Simulation summary

With DFT-PBEsol, we obtain for Rh5Mn (P-3m1) a formation energy from the elements of -0.01 eV/atom.
Calculations on Zr2C (dizirconium carbide) (P-3m1) with DFT-PBEsol yield a formation energy from the elements of -0.65 eV/atom.
With DFT-PBEsol, we obtain for alpha-NaHg a formation energy from the elements of -0.25 eV/atom. In the lab, NaHg (Cmcm) shows a formation enthalpy of -42.6 kJ/mol (298 K).
Calculations on Au3CuSn3 (R-3) with PET-OMat-S (machine-learned potential) yield a formation energy from the elements of -0.07 eV/atom.
Calculations on LiLaTi2O6 (R3) with SevenNet-l3i5 (machine-learned potential) yield a formation energy from the elements of -3.04 eV/atom.
With DFT (r2SCAN), we obtain for CuScGaTe4 (P222) a formation energy from the elements of -0.50 eV/atom.
With hybrid DFT (HSE06), we obtain for MnFePt3Ni3 (C2/m) a formation energy from the elements of -0.53 eV/atom.
Calculations on Al4ZrGeO10 (Amm2) with DFT (r2SCAN) yield a formation energy from the elements of -3.08 eV/atom.
With SevenNet-l3i5 (machine-learned potential), we obtain for Ga4Al2N5P (Cm) a formation energy from the elements of -0.57 eV/atom.
Calculations on Cs2CrF2I4 (I4/mmm) with DFT-PBEsol yield a formation energy from the elements of -1.57 eV/atom.
Calculations on V3NbFe2 (P4/mmm) with DFT (r2SCAN) (remark: doubtful) yield a formation energy from the elements of -0.01 eV/atom.
Calculations on RbCaSbBr6 (P-31c) with hybrid DFT (HSE06) yield a formation energy from the elements of -1.53 eV/atom.
With hybrid DFT (HSE06), we obtain for In2CN2O2 (P63/mmc) a formation energy from the elements of -0.70 eV/atom.
Calculations on Zr2Cu (I4/mmm) with MACE-MPA-0 (machine-learned potential) yield a formation energy from the elements of -0.14 eV/atom. When it is measured, the formation enthalpy is -32.85 kJ/mol, or -0.1135 eV/atom (high-temperature calorimetry).
With PET-OMat-S (machine-learned potential), we obtain for Pt3Ag2Cu2 (C2/m) a formation energy from the elements of -0.02 eV/atom.
With hybrid DFT (HSE06), we obtain for PbTi4O9 (C2) a formation energy from the elements of -2.88 eV/atom.